Formula, Symmetry, Theory, Result, observed
Ba2 Hg1 Mo1 O6, No. 87, r2SCANh, net moment 0.00 μB per atom, -
Ba1 Ge1 Li2 S4 (001) surface, No. 121, DFT (r2SCAN), surface energy 0.57 J/m², -
ZnCo2O4, R3m, hybrid DFT (HSE06), calculated least direct gap 1.58 eV, "ZnCo2O4 (Fd-3m): band gap = 1.3 eV (film, x-ray photoemission and absorption with optical spectroscopy)"
Be3 Pd1 Te4, No. 115, hybrid DFT (HSE06), calculated least direct gap 1.98 eV, -